Calculated properties

[r2SCAN+rVV10] SrAgNaBr₄ (Imma): volume = 31.4 Å³ per atom
[r²SCAN] Zn₁₂Au₆Mn (R3̄): volume = 15.6 Å³ per atom
[r²SCAN] Rh₆YAs₄ (P6̄m2): volume = 15.5 Å³ per atom
[r²SCAN] ScY₂CaAs₄ (P2/m): volume = 24.0 Å³ per atom
[r²SCAN] Al₅V₂Ge₅ (Cmcm): volume = 16.4 Å³ per atom [measured: volume = 16.61 Å³/atom (293 K, diffraction)]
[r²SCAN] FeMgGe (Pnma): volume = 16.3 Å³ per atom
[r²SCAN] Ti₄Zr₃ (P6₃/m): volume = 20.0 Å³ per atom
[r²SCAN] Ga₂AgCa₆ (P4₂/mnm): volume = 29.4 Å³ per atom
[r2SCAN+U+rVV10] MnTl₄I₇ (P2₁/m): volume = 41.5 Å³ per atom
[r²SCAN] Zn₃RaFr₂F₁₂ (R3̄m): volume = 17.0 Å³ per atom
[r²SCAN] ZnPt₂Ni (I4/mmm): volume = 13.7 Å³ per atom
[r²SCAN] Sn₃Pt₂PdLa₃ (P6̄2m): volume = 24.0 Å³ per atom
[r²SCAN] ZrPo (P6₃/mmc): volume = 26.2 Å³ per atom [measured: volume = 24.30 Å³/atom (diffraction)]
[r2SCAN+rVV10] ZrSrSb₂ (R3m): volume = 30.3 Å³ per atom
[r²SCAN] PaFeCoH6 (P-6m2): volume = 7.5 Å³ per atom
[r²SCAN] InPt₂Pd₄ (C2/m): volume = 15.6 Å³ per atom
[r²SCAN] ordered ZrPtSn₀.₅Ge₀.₅ (Pm): volume = 20.6 Å³ per atom
[r²SCAN] SnLa₂ (I4/mmm): volume = 32.0 Å³ per atom
[r²SCAN] PtNi₆Sb (P6̄m2): volume = 12.2 Å³ per atom
[r²SCAN] Fe3Co4Ga (P4/mmm): volume = 11.5 Å³ per atom
[r²SCAN] Cs6NpO6 (R-3): volume = 25.0 Å³ per atom
[r²SCAN] Hf₇SiO₁₆ (P1̄): volume = 11.2 Å³ per atom
[r²SCAN] CsTlRu2O8 (C2/m): volume = 19.8 Å³ per atom
[r2SCAN+rVV10] PtSrBr₆ (C2/c): volume = 29.3 Å³ per atom
[r²SCAN] Al₄AgRhY₂ (Amm2): volume = 19.2 Å³ per atom
[r²SCAN] NbCo2Ru (P4/mmm): volume = 13.1 Å³ per atom
[r²SCAN] Os₄Sm₃Ge₁₃ (Pm3̄n): volume = 18.7 Å³ per atom
[r2SCAN+rVV10] Ac₂CeTl₃Se₆ (C2/m): volume = 32.9 Å³ per atom
[r²SCAN] CuY₄Se₂S (P2/m): volume = 23.2 Å³ per atom
[r²SCAN] PtCu₂Si (Imm2): volume = 12.6 Å³ per atom
[r²SCAN] Pt₃Pd₁₂Co (P4/mmm): volume = 14.8 Å³ per atom
[r²SCAN] Rh₉FeW₂ (P4/mmm): volume = 13.9 Å³ per atom